First-principles data

| Compound | Symmetry | System | experimental value | Method | Remark | Result |
|---|---|---|---|---|---|---|
| TeSe2 | R-3m | - | - | CAM-B3LYP | - | calculated direct gap Eg,dir 2.432 eV |
| MgZn2O3 | I4/mmm | at 6 GPa | MgZn2O3 (alloy, P63mc): band gap 3.99 eV (film, optical transmission) | HSE06 | - | calculated direct gap Eg,dir 4.712 eV |
| magnesium metagermanate (MgGeO3) | R32 | - | MgGeO3 (Pbca): optical gap 5.68 eV (polycrystal, 295 K, diffuse reflectance) | HSE06 | - | calculated direct gap Eg,dir 5.123 eV |
| Lu2C3N6 | C2/m | - | - | HSE06 | - | calculated direct gap Eg,dir 3.901 eV |
| MgScCuP2 | P3m1 | - | - | HSE06 | doubtful | calculated direct gap Eg,dir 1.446 eV |
| K2Ba2BiSb | P-4m2 | (100) in-plane biaxial strain of -0.75% | - | r2SCAN | - | calculated direct gap Eg,dir 1.327 eV |
| Ag2SiSe3 | Cmc2_1 | - | - | HSE06 | - | calculated direct gap Eg,dir 1.821 eV |
| B1 lead sulfide | - | +1% [110] uniaxial strain | unstrained PbS (rocksalt, Fm-3m): smallest direct gap 0.41 eV (300 K, direct) | HSE06 | - | calculated direct gap Eg,dir 0.869 eV; strain energy 0.552 meV atom⁻¹; uniaxial stress (+ tensile, − compressive) 0.670 GPa |
| rubidium tetrabromopalladate (Rb2PdBr4) | I4/mmm | - | - | HSE06 | - | calculated direct gap Eg,dir 2.885 eV |
| MgZnCuInS4 | I-4 | - | - | HSE06 | - | calculated direct gap Eg,dir 2.247 eV |
| K2YBiS4 | P2/m | - | - | GW (G0W0 from r²SCAN) | - | calculated direct gap Eg,dir 3.383 eV |
| zincblende gallium antimonide | F-43m | (111) in-plane biaxial strain of -1.2% | unstrained GaSb (F-43m): band gap 0.8 eV (80 K, optical absorption edge) | HSE06 | - | calculated direct gap Eg,dir 0.863 eV |